- tetragonal KNbO₃, -3% uniaxial strain parallel to [001]: DFT (LDA) (remark: doubtful; without LO-TO splitting) highest optical phonon frequency at Γ 581 cm-1; vs measured: unstrained KNbO3 (orthorhombic perovskite, Amm2): highest zone-centre phonon = 601 cm⁻¹ (ceramic, Raman)